In the lab, Li2O2 (P63/mmc) shows an optical gap of 3.0 eV (powder, 295 K, UV/Vis diffuse reflectance). With QSGW with the vertex, we obtain for Föppl-structure lithium peroxide a band gap by QSGW with the vertex of 6.93 eV and a least direct gap by QSGW with the vertex of 6.93 eV.

When LiZnAs (F-43m) is measured, the band gap is 1.5 eV (direct) and the band gap is 1.51 eV. Calculations on Nowotny–Juza lithium zinc arsenide with QSGW with the vertex yield a band gap by QSGW with the vertex of 1.90 eV and a least direct gap by QSGW with the vertex of 1.90 eV.